DFT results

With HSE, we obtain for Hf4NbS8Te2 (space group P3m1) a computed band gap Eg of 0.00 eV.
With HSE, we obtain for yttrium iron copper oxide (YFe4Cu3O12) (space group Im-3) (↑↑↓↓ spin order) a total magnetic moment per atom of 0.00 μB/atom.
With HSE, we obtain for Cu3Mg2O6Sb (space group R-3c) ((10-10)-plane biaxial strain: -0.8%) a computed band gap Eg of 2.57 eV.
With r2SCAN+D3(BJ), we obtain for CO2 (space group R-3c) (remark: doubtful) a cell volume per atom of 13.9 Å^3/atom. As measured, CO2 (Pa-3) has a volume of 14.82 Å³/atom (150 K, diffraction).
Calculations on ZrCrSb (space group Pnma) with r²SCAN yield a total magnetic moment per atom of 0.00 μB/atom.
With MS1, we obtain for As2MnO6 (space group P-31m) (↑↑ spin arrangement) a maximum local spin moment of 4.604 μ_B.
Calculations on Sr4Si3O10 (space group I4/mmm) with WC (remark: doubtful: it includes the strain energy of another functional's geometry) yield an E_form of -2.98 eV atom⁻¹.
With MVS, we obtain for CuSb2Se6 (space group C2/m) an electronic DOS in a window of about ±0.2 eV centered on the Fermi energy of 0.497 states/eV per atom.